Task: estimate the DFT (PBEsol) result for AlSbAs2 (Cm) (remark: doubtful).
Answer: mean Fermi velocity 10.42 10⁵ m/s

When GaGeTe (alpha, trigonal layered, R-3m) is measured, the highest zone-centre phonon is 296 cm⁻¹ (300 K, Raman scattering).
Q: What does BEEF-vdW give for GaGeTe (C2/m, monoclinic) (remark: doubtful: differences from other cells or methods may come from unequal k-meshes, smearings or other settings; without LO-TO splitting)?
A: The top optical phonon is 270 cm-1.

Q: What does PET-OMat-S (machine-learned potential) give for TiRu2MoN4 (P3m1, trigonal) (remark: without LO-TO splitting)?
A: The top optical phonon is 622 cm-1.

Q: What does MACE-MPA-0 (machine-learned potential) give for CsYIn2I4Br2 (P1)?
A: The bulk modulus is 8 GPa.

Experimentally, PtCu3 (Pm-3m) has a band gap of 0 eV (ordered L1_2, metallic, no gap).
Task: estimate the rev-vdW-DF2 result for PtCu3 (Pm-3m).
Answer: calculated band gap 0.00 eV

Q: What does DFT (r2SCAN) give for RbKAuAs (P2_1/m, monoclinic) (-2.25% (010) biaxial strain)?
A: The lowest optical phonon at the zone centre (negative if imaginary) is 37.88 cm⁻¹.

Q: What does r2SCAN+SOC give for MgHgTe2 (Pmn2_1, orthorhombic)?
A: The energy of formation is -0.63 eV/atom.

Task: estimate the DFT (r2SCAN) result for Co2Ga2Ge (P-3m1, trigonal).
Answer: lattice constant a 3.953 Å, lattice constant c 4.908 Å, density 8.250 g/cm³ and mean distance to the nearest neighbour 2.402 Å

Q: What does hybrid DFT (HSE06) give for TiCuB (Cmcm) (-2.25% biaxial strain in the (001) plane, other dimensions held)?
A: The density of states within about 0.2 eV of the Fermi level is 0.260 states/eV per atom, the energy relative to the unstrained cell is 15.84 meV/atom and the mean in-plane stress, positive in tension is -10.96 GPa.

Q: What does HSE12 give for Be2Zn2TeSe3 (Pm, monoclinic) (-2% (100) biaxial strain)?
A: The volume is 20.6 Å³/atom.

Task: estimate the DFT (r2SCAN) result for Ta5Nb (P4/mmm, tetragonal).
Answer: volume 18.0 Å³/atom

Q: What does PET-OMat-S (machine-learned potential) give for MgAl5 (P-62m, hexagonal)?
A: The energy of formation is 0.04 eV/atom.

Q: What does hybrid DFT (HSE06) give for Ta2Ni2Sn (Cmmm, orthorhombic) (fixed Zr2Ni2Sn cell) (remark: without LO-TO splitting)?
A: The top optical phonon is 239 cm-1.

Task: estimate the r2SCAN+D3(BJ) result for LuZr3 (Pmm2, orthorhombic) (remark: doubtful: the average over energy may be far from the value at the Fermi level itself, and can even change the other way).
Answer: density of states within about 0.2 eV of the Fermi level 0.791 states/eV per atom and mean Fermi velocity 2.832 10⁵ m/s

Task: estimate the PET-OMAD-S (machine-learned potential) result for stannite CuZn2GaSe4 (I-42m, tetragonal).
Answer: energy of formation -0.56 eV/atom

Task: estimate the LAK result for Cs2AgBiBr6 (Fm-3m, cubic).
Answer: volume 37.6 Å³/atom

Task: estimate the LAK result for MgAuIn (F-43m, cubic).
Answer: density of states within about 0.2 eV of the Fermi level 0.389 states/eV per atom and mean Fermi velocity 10.94 10⁵ m/s

Task: estimate the DFT (PBEsol) result for Zr2N (I4_1/amd, tetragonal) (+4.5% (001) biaxial strain).
Answer: lowest optical phonon at the zone centre (negative if imaginary) 164.2 cm⁻¹

In experiments on MgZnO2 (alloy, P63mc), the band gap is 4.5 eV (film).
Task: estimate the LMBJ result for MgZnO2 (P-3m1, trigonal) (uniaxial ε_[0001] = +1%, ε⊥ = 0).
Answer: calculated band gap 3.87 eV

Task: estimate the DFT (r2SCAN) result for Al2TeSe4 (I4/m) (at 1 GPa) (remark: without LO-TO splitting).
Answer: top optical phonon 422 cm-1

Q: What does DFT-LDA give for Zr2MgIn (I4/mmm, tetragonal)?
A: The density of states within about 0.2 eV of the Fermi level is 0.892 states/eV per atom and the mean Fermi velocity is 3.951 10⁵ m/s.

Q: What does DFT (r2SCAN) give for Cd3Hg2STe4 (R3m, rhombohedral)?
A: The energy of formation is -0.43 eV/atom.

Q: What does OFR2 give for SrPd2As2 (I4/mmm, tetragonal)?
A: The density of states within about 0.2 eV of the Fermi level is 0.392 states/eV per atom.

Q: What does hybrid DFT (HSE06) give for MgZnHg4Se4Te2 (Cm) (at 8 GPa)?
A: The calculated band gap is 1.36 eV.